First-principles data

DFT (PBE) gives WC-type zirconium monosulfide an average volume per atom of 17.9 A^3/atom. Experiment gives ZrS (P4/nmm) a volume of 19.88 Å³/atom (diffraction).
DFT (PBE) gives scandia in Ia-3 (lattice fixed to that of In2O3) (remark: doubtful) a harmonic mean of the directional hole effective masses of 1.478 m_0.
MACE-MPA-0 (machine-learned potential) predicts that Bi2RuFeO6 in R3 ((0001) in-plane biaxial strain of -3.6%) has an average volume per atom of 12.7 A^3/atom.
PBE+D3(BJ) gives LiH2N in P42/ncm (remark: without LO-TO splitting) a highest-frequency Γ mode without LO–TO splitting of 3317 cm^-1. In experiments on LiH2N (tetragonal lithium amide, I-4), the highest zone-centre phonon is 3324 cm⁻¹ (powder, Raman microscopy).
rev-vdW-DF2 gives AuSn2 in Fm-3m an average volume per atom of 26.7 A^3/atom. Experimentally, AuSn2 (Pbca) has a volume of 23.72 Å³/atom (diffraction).
mBJ predicts that ZrI4 in P-43m (+2% biaxial strain in the (001) plane) (remark: doubtful) has a m_e* of 2.53 m_0.
MACE-MPA-0 (machine-learned potential) gives In4CN3 in Pm-3m an average volume per atom of 13.0 A^3/atom.
DFT-LDA gives Ta3TiC4 in Pmmm (-1.5% axial strain in the [010] direction) an average volume per atom of 10.4 A^3/atom.
rSCAN gives ordered Hg0.5Zn0.5O in Cmmm (remark: doubtful: it includes the strain energy of another functional's geometry) a formation energy from the elements of -0.93 eV per atom.
DFT-LDA predicts that GaIn5N6 in P-6m2 (remark: doubtful: it includes the strain energy of another functional's geometry) has a formation energy from the elements of -0.11 eV per atom.
DFT (PBE) predicts that Sr3SiSe in P3m1 (pressure: 2 GPa) has a frequency of the lowest Γ-point optical mode (negative values denote imaginary frequencies) of 54.35 cm^-1.
GFN1-xTB (tight binding) predicts that Ga2InAs3 in P3m1 has an average volume per atom of 24.5 A^3/atom.